Calculated properties

Compound & Space group & Case & Method & Result & experimental value \\
\hline
Tl₉Te₇ & I4/m & - & r2SCAN+rVV10 & ρ 8.86 g cm⁻³; E_hull (compound itself excluded from the hull) 33 meV per atom; atomisation energy per atom 2.69 eV/atom; DOS at EF 0.36 per eV per atom & - \\
P₂Se₂S & C2 & - & derived from perturbation theory for the dielectric response (r2SCAN) & Δn (in-plane) 0.336 & - \\
SnO & P21/c & - & r2SCAN+rVV10 & magnetic moment 0.00 Bohr magnetons per atom & - \\
pyrochlore Dy₂Ti₂O₇ & - & - & DFT (r2SCAN) & formation energy per atom -3.67 eV/atom & - \\
Cs₂HfBrCl₅ & Cm & - & DFT (r2SCAN) & ρ 4.02 g cm⁻³; E_hull (compound itself excluded from the hull) 15 meV per atom; atomisation energy per atom 3.99 eV/atom & - \\
WO3 & P31m & - & DFT (r2SCAN) & ρ 6.36 g cm⁻³; E_hull (compound itself excluded from the hull) 13 meV per atom; atomisation energy per atom 6.42 eV/atom & WO3 (P21/c): density 7.16 g/cm³ (crystalline, approximate), cohesive energy 2439.8 kJ/mol, or 6.3217 eV per atom (atomisation enthalpy at 298 K) \\
CaAl₂SiO₆ & P2₁/c & - & DFT (r2SCAN) & CBM effective mass 0.46 m_e & - \\
ThPaC2 & R-3m & - & DFT (PBEsol) & mean linear thermal expansion coefficient at room temperature (full QHA, PBEsol) 6.2 ppm/°C; magnitude ratio of negative to positive mode contributions to the CTE at room temperature (PBEsol) 0.0 %; thermal pressure coefficient (∂P/∂T)_V over 300–1000 K (PBEsol) 3.10 MPa/K & - \\
KHg₂ & P6/mmm & - & r2SCAN+rVV10 & magnetic moment 0.00 Bohr magnetons per atom & - \\
Ti₃Mo₃Sn₂ & R32 & - & DFT (r2SCAN) & formation energy per atom -0.24 eV/atom & - \\
Mg₃Cu₂Sn₃ & Cmmm & - & DFT (r2SCAN) & formation energy per atom -0.07 eV/atom & - \\
RaGe(BO₃)₂ & R3̄ & - & hybrid DFT (HSE06) & calculated Eg 5.87 eV & - \\
CoPtCu₂Au₇O₂ & P3m1 & wavelength: 633, thickness: 10 & r2SCAN+rVV10 & ratio of the second-largest to the largest principal plasma energy 1; optical reflectance for 633 nm light 67 %; localized surface plasmon resonance quality factor −ε1/ε2 at 633 nm 1.07; color coordinate L* 78; a* (CIE 1976 L*a*b*) 8; CIELAB b* 8 & - \\
K₂MoO₃S & C2/m & - & DFT (r2SCAN) & electronic dielectric constant 3.03 & - \\
BaPt₂ & Fd3̄m & - & DFT (r2SCAN) & bandwidth of hyperbolic dispersion 0.00 eV; C* 19; color coordinate L* 82; a* (CIE 1976 L*a*b*) -10; CIELAB b* 16; lowest principal plasma energy 3.37 eV & - \\
SnIF & Pnma & - & r2SCAN+rVV10 & formation energy per atom -1.47 eV/atom & - \\
YCdSn & I4/mmm & - & DFT (PBEsol) & electron-phonon resistivity at room temperature along the direction of highest conductivity 12.98 μΩ cm; electrical resistivity anisotropy ratio (max/min) 2.61; Ziman resistivity ρe-ph at T = 77 K 2.97 μΩ cm; relative temperature coefficient of the electron-phonon resistivity, d(ln ρ)/dT, at room temperature 0.352 % per K; Drude relaxation time at room temperature 21.2 fs; plasma frequency (PBEsol) 3.76 eV & - \\
PtO₂ & Fd3̄m & temperature: 300 & Boltzmann equation in r2SCAN & lattice thermal conductivity (κxx + κyy + κzz)/3 at room temperature in r2SCAN 95.4 W m-1 K-1 & - \\
rhombohedral perovskite LaGaO₃ & - & - & hybrid DFT (HSE06) & calculated minimum vertical gap between the valence and conduction bands 5.62 eV; ρ 7.25 g cm⁻³; E_hull (compound itself excluded from the hull) 12 meV per atom & LaGaO3 (Pnma): band gap 4.4 eV; LaGaO3 (perovskite, Pnma): density 7.208 g/cm³ (from unit-cell volume) \\
LiNbMoO₆ & P4̄2₁m & - & hybrid DFT (HSE06) & calculated Eg 3.47 eV & - \\
SrAgP & P6₃/mmc & - & DFT (r2SCAN) & formation energy per atom -0.89 eV/atom & - \\
RbGeBrF₃ & P1 & - & hybrid DFT (HSE06) & calculated Eg 4.48 eV & - \\
Zr7Ga & C2/c & - & r2SCAN, from the Fermi surface & ⟨ħω_p⟩ 2.06 eV & - \\
Ag₂CuTaSe₄ & P4̄2m & - & DFT (r2SCAN) & magnetic moment 0.00 Bohr magnetons per atom & - \\